MgH$_2$ (magnesium hydride) (P$\bar{3}$1m) (temperature: 300) was studied in Boltzmann equation in PET-MAD, on a structure that the potential relaxed and DFT didn't, where its share of the lattice thermal conductivity that is tunnelling between modes at 300 K by the Boltzmann equation in a learned potential equals 1.22 %, its share of the heat-carrying phonons' scattering that is by four-phonon collisions at 300 K by the Boltzmann equation in a learned potential equals 6.4 %, its free path beyond which half of the heat is carried at 300 K by the Boltzmann equation in a learned potential equals 54.8 nm, its lattice thermal conductivity along a at 300 K by the Boltzmann equation in a learned potential equals 18.43 W/(m K), its lattice thermal conductivity along b at 300 K by the Boltzmann equation in a learned potential equals 18.43 W/(m K) and its lattice thermal conductivity along c at 300 K by the Boltzmann equation in a learned potential equals 18.21 W/(m K).
Within r2SCAN+rVV10, the MgBeSe$_2$ (1 1 0) surface (I$\bar{4}$2d) is found to have a surface energy of 0.6 J/m2.
Ba3ScSbTeS3 (P-3) was studied in r2SCAN+rVV10, where its magnetic moment equals 0.0 μB/atom.
Within r²SCAN, Zr6CBr12 (R-3) is found to have a shear modulus of 17 GPa and a Young's modulus of 40 GPa.
Within r2SCAN+rVV10, DyNiAl$_2$ (Cmcm) is found to have a density of 6.56 g/cm³, an energy above competing phases of -31 meV/atom and a states at Fermi level of 0.40 per eV per atom.
Ti$_2$TaC$_3$ (P$\bar{3}$m1) was studied in r²SCAN, where its formation energy equals -0.9 eV/atom.
Ca$_2$SmTaO$_6$ (P2$_1$) was studied in HSE (remark: 4f levels left out), where its calculated band gap equals 6.1 eV.
Au$_3$Sn (Pm$\bar{3}$m) was studied in r2SCAN+rVV10, where its magnetic moment equals 0.0 μB/atom.
Ga$_3$AlO$_6$ (R3) was studied in r²SCAN, where its density equals 5.90 g/cm³, its energy above competing phases equals 19 meV/atom and its cohesive energy equals 5.29 eV/atom.
Be2B2O5 (Cm) was studied in r²SCAN, where its electronic permittivity by r2SCAN equals 2.88.
Within r2SCAN, from the elastic constants, KZr2Ni2BiSb2 (P3m1) is found to have a longitudinal sound speed of a polycrystal of 3.88 km/s, a shear sound speed of a polycrystal of 2.23 km/s and a Debye temperature from the elastic constants of 250 K.
Within r²SCAN, La4Si3 (I-43d) is found to have a density of 5.21 g/cm³, an energy above competing phases of -16 meV/atom, a cohesive energy of 5.01 eV/atom and a states at Fermi level of 0.03 per eV per atom.
Within r2SCAN+U, NaCuO$_2$ (sodium cuprate(III)) (C2/m) is found to have a shear modulus of 38 GPa and a Young's modulus of 97 GPa.
Within r2SCAN+rVV10, defect chalcopyrite cadmium thioaluminate is found to have a volume of 22 Å³/atom. In experiments on it, the volume is 22.82 Å³/atom (diffraction).
Within r²SCAN, Cs4CdGa12Sb6P4 (Cm) is found to have a lattice thermal conductivity along a at 300 K by the Boltzmann equation in r2SCAN of 3.30 W/(m K), a lattice thermal conductivity along b at 300 K by the Boltzmann equation in r2SCAN of 3.54 W/(m K), a lattice thermal conductivity along c at 300 K by the Boltzmann equation in r2SCAN of 3.38 W/(m K), a free path beyond which half of the heat is carried at 300 K by the Boltzmann equation in r2SCAN of 93.3 nm, a mean lattice thermal conductivity with one isotope of each element at 300 K by the Boltzmann equation in r2SCAN of 3.48 W/(m K) and a share of the heat-carrying phonons' scattering that is by four-phonon collisions at 300 K by the Boltzmann equation in r2SCAN of 4.7 %.
Within r2SCAN+D4, ZrI$_2$ (zirconium diiodide) (P6$_3$/mmc) is found to have a magnetic moment of 0.0 μB/atom.